Calculations on Ta2Pd2AlIn [P-4m2] with PBEsol+DMFT yield a highest long-lived on-site d-electron moment in the paramagnetic (PM) phase of 0.026 μB and a max. instantaneous d moment of 0.868 μB.

Calculations on LaYCo [Immm] with GGA-PBEsol yield a density of states within about 0.2 eV of the Fermi energy of 0.948 states/eV per atom.

Calculations on Cd2Al2Se3Te2 [P-3m1, trigonal] with vdW-DF yield an average volume per atom of 29.8 Å³/atom.

Calculations on Na3Sr3Sb2Bi [P-62m, hexagonal] with GGA-PBEsol yield a theoretical minimum direct energy gap of 0.666 eV.

Calculations on Cs2RuCl5Br [I4mm, tetragonal] (+0.75% uniaxial deformation along [100]) with AM05 yield a density of states within about 0.2 eV of the Fermi energy of 0.770 states/eV per atom, a spin polarization near the Fermi level of -99.99 % and a largest single-site spin moment (m_max) of 1.412 μB.

Calculations on FeSnNi6 [P4/mmm, tetragonal] with WC yield a density of states within about 0.4 eV of the Fermi energy of 0.813 states/eV per atom, a spin polarization near the Fermi level of -30.98 % and a largest single-site spin moment (m_max) of 2.893 μB.

Calculations on zinc-blende ZnPo with GGA-PBEsol yield an average volume per atom of 31.0 Å³/atom. As measured, ZnPo (F-43m) has a volume of 31.39 Å³/atom (diffraction).

Calculations on C4H6O2 [Fdd2, orthorhombic] (external pressure of 4 GPa) with r2SCAN+D3(BJ) (remark: doubtful) yield a hole effective mass mh* harmonically averaged over directions of 1.944 m_e.

With GGA-PBEsol, we obtain for BaLa5S8 [I-4] a single-crystal elastic constant C33 of 143.4 GPa, a single-crystal elastic constant C44 of 36.44 GPa, a ν (Hill average) of 0.285, a polycrystalline longitudinal elastic wave velocity vl of 4.849 km s⁻¹, a transverse elastic wave velocity in the polycrystal of 2.659 km s⁻¹ and a Debye temperature derived from elastic moduli of 307.9 K.

Calculations on cubic LaNiO3 with LAK yield a density of states within about 0.2 eV of the Fermi energy of 0.240 states/eV per atom.

Calculations on Ca5Pb4Al [P4/mmm, tetragonal] with GGA-PBEsol yield a formation energy per atom of -0.50 eV atom⁻¹.

With GGA-PBEsol, we obtain for GeSi4C5 [P3m1, trigonal] a Debye temperature derived from elastic moduli of 1016 K and a hole effective mass mh* harmonically averaged over directions of 0.563 m_e.

Calculations on YbMn2Ge2 [I4/mmm, tetragonal] (biaxial ε∥ = -0.8%, (001) plane) with LDA+SOC (remark: not the ground state; 4f moments left out) yield a density of states within about 0.2 eV of the Fermi energy of 0.725 states/eV per atom, a largest single-site spin moment (m_max) of 2.327 μB and a largest magnitude of the atomic orbital moment μL of 0.023 μB. Experimentally, YbMn2Ge2 (I4/mmm) has an ordered moment of 3.03 μB (for Mn, at 10 K, by neutron diffraction, on a powder).

Calculations on LiCu3ZrTe4 [P-43m, cubic] ([001], [110] shear strain component = +1.2%) with HSE yield a theoretical minimum direct energy gap of 2.667 eV, a median of the optical transition energies of 4.976 eV, an E_strain of 0.148 meV per atom and a τ of 0.188 GPa.

With rVV10, we obtain for C3H6S [P21/c, monoclinic] (external pressure of 1.5 GPa) (remark: doubtful) a hole effective mass mh* harmonically averaged over directions of 2.240 m_e.

Calculations on Mn2FeGe [P4/mmm, tetragonal] with GGA-PBEsol yield a density of states within about 0.2 eV of the Fermi energy of 0.654 states/eV per atom, a mean Fermi velocity ⟨vF⟩ of 2.249 10⁵ m/s, a spin polarization near the Fermi level of 25.11 %, a largest single-site spin moment (m_max) of 2.015 μB, an E_MAE (easy axis > 0) of 0.025 meV per atom and an E_MCA/V (easy axis positive) of 0.345 MJ/m³.